Simulation summary

Within r²SCAN, Na2Sc2Sb2O (I4/mmm) is found to have a V/N of 22.5 Å³/atom.
Hf2N3Y (P-3m1) was studied in r²SCAN, where its V/N equals 12.4 Å³/atom.
Within r²SCAN, AsLiMg (F-43m) is found to have a V/N of 19.5 Å³/atom.
Ba2O4Sc (I4/mmm) was studied in r²SCAN, where its V/N equals 16.6 Å³/atom.
AlAs2K2Na (Ibam) was studied in r²SCAN, where its V/N equals 27.1 Å³/atom.
Within HSE, cubic perovskite yttrium monoaluminate is found to have a V/N of 9.9 Å³/atom. In experiments on YAlO3 (P63/mmc), the volume is 12.34 Å³/atom (diffraction).
SnGeSe2 (Pmc21) was studied in rev-vdW-DF2, where its V/N equals 25.4 Å³/atom.
cobalt phosphoselenide (CoPSe) (Pbca) was studied in r²SCAN, where its V/N equals 14.7 Å³/atom.
SSb2Te2 (R-3m) was studied in r2SCAN+rVV10, where its V/N equals 30.0 Å³/atom.
Within r²SCAN, AlBaH6K (F-43m) is found to have a V/N of 13.7 Å³/atom.
Within r²SCAN, Nb4O5 (I4/m) is found to have a V/N of 11.0 Å³/atom. Measurements on Nb4O5 (P42/nmc) find a volume of 11.83 Å³/atom (diffraction).
CuGdO2 (R-3m) was studied in r2SCAN+U, where its V/N equals 16.1 Å³/atom.